Calculated properties

Within PET-OMat-S+D3(BJ) (machine-learned potential), tetragonal Mg2NF [I4_1/amd] (20 GPa) is found to have a volume per atom of 9.3 Å³ per atom. In the lab, Mg2NF (I41/amd) at ambient pressure shows a volume of 11.00 Å³/atom (diffraction).